formula	space group	system	experiment	theory	remark	result
defect chalcopyrite Ga2MnSe4	-	spin-parallel state	Ga2MnSe4 (I-4): ordered moment = 4.8 μB (for Mn, neutron powder diffraction at 4.2 and 3 K)	DFT (PBEsol)	-	largest spin moment on one atom 4.161 μB
Cu3As2O8	P-1	-2.25% uniaxial strain along [100]	-	DFT (r2SCAN)	not the ground state	largest spin moment on one atom 0.723 μB; energy relative to the unstrained cell 1.648 meV/atom; uniaxial stress, positive in tension -1.904 GPa
Eu2H3Cl	P-3m1	+2.4% biaxial strain in the (0001) plane	-	DFT (LDA)	-	largest spin moment on one atom 6.807 μB
CmO2	Fm-3m	-1.5% biaxial strain in the (111) plane, other dimensions held	-	DFT (PBEsol)	-	largest spin moment on one atom 6.011 μB; energy relative to the unstrained cell 8.355 meV/atom; mean in-plane stress, positive in tension -6.732 GPa
OsY2LiO6	P2_1/c	-	-	DFT (PBEsol)	-	largest spin moment on one atom 1.952 μB
NiMn2O8	P-3	120° spiral spin structure	-	LDA+U	-	largest spin moment on one atom 1.525 μB; energy relative to the parallel start 4.694 meV per Ni atom
MnScCsI6	P312	+3% (0001) biaxial strain	-	DFT (r2SCAN)	-	largest spin moment on one atom 4.578 μB
Np2Te5	P4_2/nmc	-	-	HISS	doubtful: the k-mesh, or the interpolation on it, may be too coarse	largest spin moment on one atom 3.833 μB
Pu2SOF2	I222	-	-	HSE12	-	largest spin moment on one atom 4.427 μB
CoCaF5	C2/m	(001) plane strained biaxially by -3%, remaining dimensions unchanged	-	DFT (PBEsol)	doubtful: the cell isn't fully relaxed	largest spin moment on one atom 3.033 μB; energy relative to the unstrained cell 26.75 meV/atom; mean in-plane stress, positive in tension -8.553 GPa
BaTaIrO6	P312	-	-	SCAN+rVV10	-	largest spin moment on one atom 1.193 μB
Zr2UO6	C2/m	-	-	DFT (r2SCAN)	-	largest spin moment on one atom 1.996 μB
NbFeSr2O6	I4/m	-	-	vdW-DF2	not the ground state	largest spin moment on one atom 4.031 μB
La6GdSe8	Fm-3m	-	-	hybrid DFT (HSE06)	-	largest spin moment on one atom 7.108 μB; Poisson's ratio (Hill average) 0.265; longitudinal speed of sound in a polycrystal 4.264 km/s; transverse speed of sound in a polycrystal 2.411 km/s; elastic Debye temperature 258.2 K
Mn4MgSe2Te3	I-4m2	magnetic moments reversed on every other (110) plane	-	DFT (PBEsol)	-	largest spin moment on one atom 4.036 μB; energy relative to the ferromagnetic start -234.0 meV per Mn atom
CoLi5SeO2	P4/mmm	-	-	AM05+U+SOC	-	largest spin moment on one atom 1.924 μB; largest orbital moment on one atom, in size 0.009 μB
LaCmBr3Cl3	P-6	+3% uniaxial strain along [11-20], other dimensions held	-	DFT (r2SCAN)	-	largest spin moment on one atom 6.542 μB
OsSrF6	R-3m	-	-	r²SCANh	-	largest spin moment on one atom 1.223 μB
MnRb2Br4	I4/mmm	-	-	DD-RSH-CAM	not the ground state	largest spin moment on one atom 4.693 μB
FeBr3	R-3	at 1 GPa	FeBr3 (R-3) at ambient pressure: ordered moment = 4.9 μB (single crystal, for Fe, 4.8 K, single-crystal neutron diffraction)	rVV10	-	largest spin moment on one atom 3.635 μB
Ca3Ir2O6	R-3c	on the lattice of Ca3Co2O6	-	DFT (r2SCAN)	-	largest spin moment on one atom 0.000 μB
FeBaS2O8	P-3m1	+1.5% [0001] uniaxial strain, lateral dimensions fixed	-	DFT (r2SCAN)	-	largest spin moment on one atom 3.601 μB; energy relative to the unstrained cell 0.803 meV/atom; uniaxial stress, positive in tension 1.181 GPa
C14H20CuF12N2O2	P2/c	-	-	DFT (r2SCAN)	-	largest spin moment on one atom 0.620 μB
MnCs2F4	Fmmm	-	-	mBJ	-	largest spin moment on one atom 4.597 μB
VCrO4	C2/m	lattice parameters set to NiVO4 values	unstrained VCrO4 (Cmcm): ordered moment = 2.1 μB (for Cr, 4.2 K)	hybrid DFT (HSE06)	-	largest spin moment on one atom 2.444 μB
NpCl3	P6_3/m	-	-	DFT (PBEsol)	-	largest spin moment on one atom 3.699 μB
Sn2MoHfSe8	C2/m	-1.5% (010) biaxial strain	-	hybrid DFT (HSE06)	-	largest spin moment on one atom 1.692 μB
ZnNiMn2C	P4/mmm	spin-parallel state	-	DFT (PBEsol)	-	largest spin moment on one atom 2.052 μB; density of states within about 0.4 eV of the Fermi level 0.765 states/eV per atom; spin polarisation near the Fermi level -32.98 %
Mg2MnCl6	C2/m	spins alternating (001) planes	-	rev-vdW-DF2	-	largest spin moment on one atom 4.423 μB; energy relative to the ferromagnetic start -0.47 meV per Mn atom
CuSO4	C2/c	-	CuSO4 (Pnma): ordered moment = 0.83 μB (for Cu, 4.2 K)	PBEsol+SOC	-	largest spin moment on one atom 0.617 μB; largest orbital moment on one atom, in size 0.089 μB
Cr2CuIO6	R3	-	-	HISS	-	largest spin moment on one atom 2.604 μB
alpha-CrSr2O4	-	spin-parallel state	-	hybrid DFT (HSE06)	-	largest spin moment on one atom 1.642 μB